According to BEEF-vdW, Reuss's bound, as under hydrostatic pressure, α-GeTe [R3m] has a bulk modulus K of 21 GPa. In experiments on it, the bulk modulus is 36.7 GPa (resonant ultrasound spectroscopy at room temperature).